Calculated properties

| Formula | Symmetry | Case | Functional | Remark | Volume [Å³/atom] | measured |
|---|---|---|---|---|---|---|
| C₁₄H₁₀N₄O₄ | P-1, triclinic | 1 GPa | r2SCAN+D3(BJ)-ATM | - | 10 | C14H10N4O4 (P-1) at ambient pressure: volume 10.53 Å³/atom (298 K, diffraction) |
| LiCu₂Au | I-4m2, tetragonal | - | vdW-DF3-opt1 | - | 13 | - |
| Ne (neon) | Im-3m, cubic | (001)-plane biaxial strain: +1% | HSE06+D3 | doubtful: two programs disagree under rVV10 | 18 | - |
| CdCu₇ | Fm-3m, cubic | uniaxial [001] strain of -0.75% | PET-OMat-S (machine-learned potential) | - | 13 | - |
| C2F6Se | P21/m | at 1.5 GPa | PET-OMat-S+D3(BJ) (machine-learned potential) | - | 14 | - |
| Pb2SnS2Te | P-3m1 | - | PBEsol | - | 27 | - |
| SiO2 | P1 | +2% uniaxial strain along [100] | Tersoff (force field) | - | 19 | unstrained SiO2 (P1): volume 14.74 Å³/atom (diffraction) |
| C4Cl3CoO4Si | R3 | - | LDA | - | 17 | - |
| ScNb3Co8 | R3m | - | MACE-MPA-0 (machine-learned potential) | - | 13 | - |
| CdHgMg₂Te₄ | P3m1, trigonal | - | PBEsol+D3 | - | 33 | - |
| Ti₂WHfSi₄ | Pmm2, orthorhombic | 12 GPa | PET-MAD-S 1.6 (machine-learned potential) | - | 14 | - |
| NiMoNb₂Ti₂ | P4mm, tetragonal | (110)-plane biaxial strain: -1.5% | r2SCAN | - | 16 | - |
| YPdSi | P63/mmc | - | LDA | - | 18 | - |
| Ag₃P (silver phosphide) | Pm-3m, cubic | - | HSE06 | - | 28 | - |
| BiNbO₄ (bismuth niobate) | C2/c, monoclinic | (010)-plane biaxial strain: -1.5% | SevenNet-l3i5 (machine-learned potential) | - | 14 | unstrained BiNbO4 (P-1): volume 13.55 Å³/atom (diffraction) |
| monoclinic BaBiO3 | C2/m | - | PET-OMat-S (machine-learned potential) | - | 17 | volume 16.42 Å³/atom (diffraction) |
| Ni₃Rh₂ | I4/mmm, tetragonal | - | PET-OMat-S (machine-learned potential) | - | 12 | - |
| Ca₂BaNP | P4/mmm, tetragonal | 3 GPa | TPSS | - | 24 | - |
| Sc2CI2 | P-3m1 | - | r2SCAN+D3(BJ) | - | 23 | - |
| Cs2MnF4 | I4/mmm | - | r2SCAN | - | 20 | - |
| Zn₅Mg₃S₆Te₂ | P3m1, trigonal | - | PET-OMAD-S (machine-learned potential) | - | 23 | - |
| BaGeBr₆ | Fm-3m, cubic | - | PBEsol | - | 44 | - |
| TaSi₂ (tantalum disilicide) | C2/m, monoclinic | - | r2SCAN | - | 16 | TaSi2 (P6422): volume 14.47 Å³/atom (diffraction) |
| Hf2Ir2Co2GaAl | P-4m2 | - | MACE-MPA-0 (machine-learned potential) | - | 15 | - |
| PdCo₇ | P-6m2, hexagonal | (10-10)-plane biaxial strain: +0.5% | MACE-MPA-0 (machine-learned potential) | - | 12 | - |
| Mo₄UC₄ | I4/m, tetragonal | - | HSE06 | - | 12 | - |
| Pt (platinum) | R-3m, rhombohedral | - | PBEsol | - | 15 | Pt (Fm-3m): volume 15.09 Å³/atom (diffraction) |
| Ti₅Co₄Nb | P4/mmm, tetragonal | - | PBEsol | - | 13 | - |
| CsKTl2Pb2 | P4mm | - | PBEsol | - | 38 | - |
| CaPt6B2 | P6/mmm | at 1.5 GPa | r2SCAN+SOC | - | 16 | - |
| Zn₂Cu₂Sr₃As₄ | P-3m1, trigonal | - | r2SCAN | - | 22 | - |
| AgCuAu2Sn2 | Immm | +2% uniaxial strain along [100] | AM05 | - | 19 | - |